First-principles data

We ran HSE06 on the (100) facet of MgSnP [P4/nmm] (slab thickness = 17.5 Å) and found that its calculated energy band gap is 0.00 eV.
When Ta3NbS8 [R-3m] is calculated with r2SCAN, the DOS within ~0.4 eV of E<sub>F</sub> is 0.472 states/eV per atom.
We ran r2SCAN on Ca<sub>3</sub>MgC<sub>6</sub> [Pm] and found that its m<sub>h</sub>* (harmonic average over directions) is 1.173 m₀, its Voigt–Reuss–Hill shear modulus is 20.06 GPa, its modulus of elasticity (Hill average) is 54.99 GPa, its Poisson's ratio (Voigt–Reuss–Hill average) is 0.371, its polycrystalline longitudinal elastic wave velocity v<sub>l</sub> is 6.541 km/s and its polycrystalline transverse sound velocity is 2.964 km/s.
We ran PBEsol on the (001) surface of LaZnGa3 [P21/m] (22.8 Å film) and found that its workfunction is 4.45 eV.
We ran PBE0@PBE on a sheet of Ga2SeS [R3m] (1 layer) and found that its calculated energy band gap is 3.81 eV.
We ran TASK on Ca3InN3 [Cmcm] and found that its calculated largest energy gap near the Fermi level is 0.979 eV and its calculated energy separation between the highest filled and lowest empty states is 0.979 eV.
When Mn4PSb3 [Pm] is calculated with r2SCAN (remark: doubtful: it relaxed to a cell whose proportions differ from the given one's by over 8%), the DOS within ~0.4 eV of E<sub>F</sub> is 0.435 states/eV per atom, the spin polarisation near the Fermi level is 6.06 % and the maximum site-projected spin moment is 3.938 Bohr magnetons.
When TiCrMnAl [F-43m] is calculated with MACE-MPA-0 (machine-learned potential), the volume is 13.5 Å³ per atom.
We ran HSE06 on the (110) facet of BaSr<sub>3</sub>Zn<sub>2</sub> [C2/m] (slab thickness = 8.6 Å) and found that its workfunction is 2.56 eV.
When Al substituting for Zn (next to 8 Ca) in Ca6AuZn5 [C2/m] (1 in 15) is calculated with SG4, the DOS within ~0.4 eV of E<sub>F</sub> is 0.629 states/eV per atom.
We ran PBEsol on Mg2GaAlIn2O8 [Cm] and found that its conduction-band effective mass is 0.25 m₀.
Experiment gives ZrIr2 (Fd-3m) a volume of 16.61 Å³/atom (diffraction). When ZrIr<sub>2</sub> [I4<sub>1</sub>/amd] is calculated with r2SCAN, the volume is 16.2 Å³ per atom.
Measurements on bulk LiBi (α, L1_0, P4/mmm) find a band gap of 0 eV (a metal, no gap). We ran r2SCAN+SOC on the (110) facet of CuAu-type LiBi (slab thickness = 21.3 Å) and found that its calculated energy band gap is 0.00 eV.
When Sc<sub>4</sub>CNSeS [P2/m] is calculated with PBEsol, the DOS within ~0.4 eV of E<sub>F</sub> is 0.261 states/eV per atom and the mixing energy relative to Sc<sub>4</sub>CNSe<sub>2</sub> and Sc<sub>4</sub>CNS<sub>2</sub> in the P2/m structure is 10.23 meV atom⁻¹.
When the (10-10) surface of Hf2Zr3N4 [P-3m1] (5.6 Å film) is calculated with HSE06 (remark: doubtful: it includes the strain energy of another functional's geometry), the surface formation energy is 2.56 J m-2.
When a Rh atom occupying a Ta lattice site (Rh<sub>Ta</sub>) in tantalum pentoxide (Ta<sub>2</sub>O<sub>5</sub>) [Cmmm] (1/12 substitution) is calculated with HSE06 (remark: doubtful: it includes the strain energy of another functional's geometry), the substitution energy E<sub>sub</sub> is 9.65 eV.